Computed values

1. MgSn3S2Se2 in R-3m: SevenNet-l3i5 (machine-learned potential) volume 24.4 Å³/atom
2. titanium monosilicide in Cmmm, +0.5% uniaxial strain parallel to [001]: DFT (PBEsol) volume 14.1 Å³/atom
3. Ce-Fe-Ga compound CeFe2Ga3 in P6/mmm: DFT (PBEsol) (remark: doubtful) volume 15.7 Å³/atom
4. platinum zinc germanide Pt2ZnGe2 in P-3m1, pressurized to 6 GPa: HSE03 volume 16.2 Å³/atom
5. C14H12O8S4 in P-1, -1% uniaxial strain along [001]: r2SCAN+D3(BJ) volume 11.0 Å³/atom; vs measured: unstrained C14H12O8S4 (P-1): volume 11.43 Å³/atom (100 K, diffraction)
6. ZrSeTe in Immm, at 4.5 GPa: r2SCAN+D3(BJ) volume 26.6 Å³/atom
7. Hf6Sn2As in P-62m: DFT (PBEsol) volume 20.5 Å³/atom
8. W3CrO12 in Cm, at 10 GPa: PET-OMat-S (machine-learned potential) volume 13.4 Å³/atom
9. tantalum platinum sulfide TaPtS4 in P2/m: rev-vdW-DF2 volume 19.7 Å³/atom
10. tungsten ruthenium cobalt silicide WRu3CoSi5 in P4mm, under biaxial strain of +1.2% in the (001) plane: HSE06 hybrid DFT volume 12.4 Å³/atom
11. β-diniobium carbide, pressurized to 9 GPa: r2SCAN meta-GGA volume 13.6 Å³/atom
12. TaNb3S8 in Imm2, at 4.5 GPa: rev-vdW-DF2 volume 17.5 Å³/atom